First-principles data

Crystal & Symmetry & Theory & Mean atomic volume [Å3/atom] & experimental value \\
\hline
NbNi$_2$Zn & Pmmn & r²SCAN & 12.9 & - \\
ScAu2Sb & P4/mmm & r²SCAN & 19.9 & - \\
LaCu$_9$Zn$_3$ & C2/m & r²SCAN & 13.9 & - \\
Li$_4$MgPt$_2$Al & P$\bar{4}$m2 & r²SCAN & 14.4 & - \\
La$_2$Pt$_6$InB & R$\bar{3}$m & r²SCAN & 19.1 & - \\
C$_{36}$H$_{34}$CoN$_2$O$_6$ & P$\bar{1}$ & r2SCAN+rVV10 & 9.4 & - \\
TaRu$_7$ & P$\bar{6}$m2 & r²SCAN & 14.0 & - \\
C$_{14}$H$_{10}$CoN$_8$O$_2$ & C2/m & r2SCAN+rVV10 & 11.1 & volume 11.43 Å³/atom (293 K, diffraction) \\
K3PaV2S6 & C2/m & r²SCAN & 22.7 & - \\
C4H10O6Zn & C2/c & r2SCAN+rVV10 & 9.1 & volume 9.86 Å³/atom (292 K, diffraction) \\
In5GaSn4 & P4/mmm & r²SCAN & 26.2 & - \\
Pb$_2$SnS$_2$Cl$_2$ & C2/m & r2SCAN+rVV10 & 29.0 & - \\